r²SCAN run on alpha-divanadium carbide finished: a-axis lattice constant = 4.511 Å, b-axis lattice constant = 5.738 Å, unit cell dimension c = 5.002 Å [experiment: a = 4.567, b = 5.744, c = 5.026 Å (diffraction, on the paper's own axes)]
PBE0 run on scheelite YLF finished: computed energy band gap = 11.06 eV [experiment: optical gap 10.5 eV (host band transition energy)]
revPBE run on KV4O10 (Cmcm) (remark: it relaxed far from the starting structure) finished: spin magnetic moment of V = 0.18 μ_B
BLYP run on Ni3S2 (R32) finished: a-axis lattice constant = 5.851 Å, unit cell dimension c = 7.309 Å [experiment: a = 5.74, c = 7.14 Å (heazlewoodite)]